{"compound": "NaCu3O2", "space_group": "Ibam", "system": "(0 1 0) facet", "method": "r2SCAN+U", "ionization potential [eV]": 5.00}
{"compound": "Cd2GeSiP4", "space_group": "I-4", "method": "strained cells' stresses (r2SCAN)", "longitudinal modulus, as AMSET was given it [GPa]": 133}
{"compound": "Cu3Mg2O5", "space_group": "Cmmm", "method": "r2SCAN+U with independent particles and r2SCAN+U's gap, where absorption reaches 1 per μm", "remark": "by direct transitions alone, 0.46 eV above the indirect gap", "photon energy at which absorption reaches 1 per μm [eV]": 1.74}
{"compound": "HgCdPCl", "space_group": "Pmma", "method": "r2SCAN+rVV10", "calculated least direct gap [eV]": 2.05}
{"compound": "alpha-Sr3(PO4)2", "space_group": "R-3m", "method": "HSE", "volume [Å³ per atom]": 12.9, "observed": "volume 12.76 Å³/atom (300 K, diffraction)"}
{"compound": "Dy2Hg3Sn3", "space_group": "Pmmm", "method": "r²SCAN", "volume [Å³ per atom]": 24.2}
{"compound": "Y3S4", "space_group": "C2/m", "method": "r2SCAN+rVV10", "least plasma energy over polarisations [eV]": 2.22, "ratio of the second-greatest to the greatest of the three principal plasma energies": 0.96, "share of sunlight that a flat surface absorbs [%]": 65, "transmittance of daylight through a film 10 nm thick [%]": 89, "plasmonic quality −ε1/ε2 at 633 nm": 0.00, "reflectance at 633 nm [%]": 7}
{"compound": "A15 Ti3Ir", "space_group": "Pm-3n", "method": "r2SCAN, from the Fermi surface", "mean plasma frequency [eV]": 3.23}
{"compound": "La3ScO", "space_group": "Pm-3m", "method": "r2SCAN+rVV10", "shear modulus [GPa]": 32, "Young's modulus [GPa]": 82}
{"compound": "Y5InSe4", "space_group": "I4/m", "system": "(0 0 1) facet", "method": "r2SCAN+rVV10", "surface energy [J/m²]": 0.77}
{"compound": "WZ InP", "method": "perturbation theory (r2SCAN)", "electronic permittivity, as AMSET was given it": 9.3}
{"compound": "Li5BiS4", "space_group": "P2/m", "system": "temperature: 900, bands: hse06, carriers: electrons, doping: 19", "method": "AMSET without the carriers' screening of phonons (r2SCAN's bands fitted to HSE06's, with spin-orbit coupling)", "mobility of electrons at 900 K by AMSET [cm²/(V s)]": 2, "mobility of electrons at 900 K by AMSET along the second-best axis [cm²/(V s)]": 1, "share of polar phonons in the pure crystal's scattering of electrons at 900 K [%]": 88, "rate at which polar phonons scatter electrons in the pure crystal at 900 K [per ps]": 948.7, "mobility with 10¹⁹ electrons per cm³ at 900 K by AMSET [cm²/(V s)]": 2, "conductivity with 10¹⁹ electrons per cm³ at 900 K by AMSET [S/cm]": 2}
{"compound": "Zr2SiN", "space_group": "P63/mmc", "method": "r²SCAN", "net moment [μB per atom]": 0.00}
{"compound": "Ba3Ga3N5", "space_group": "C2/c", "system": "temperature: 300, mass of: Ba, mass: 226.0", "method": "Boltzmann equation in r2SCAN, with Ba's mass set to 226", "mean width of the phonons, as a share of their frequency, at 300 K by the Boltzmann equation in r2SCAN, with one element's mass changed [%]": 2.20, "share of the lattice thermal conductivity that is tunnelling between modes at 300 K by the Boltzmann equation in r2SCAN, with one element's mass changed [%]": 23.61, "share of the heat-carrying phonons' scattering that is by four-phonon collisions at 300 K by the Boltzmann equation in r2SCAN, with one element's mass changed [%]": 8.4, "free path beyond which half of the heat is carried at 300 K by the Boltzmann equation in r2SCAN, with one element's mass changed [nm]": 7.0}
{"compound": "Au2Cd3", "space_group": "I4/mmm", "method": "r²SCAN", "volume [Å³ per atom]": 19.3}
{"compound": "Mg2CdTe3", "space_group": "Cc", "method": "r2SCAN+rVV10", "volume [Å³ per atom]": 33.8}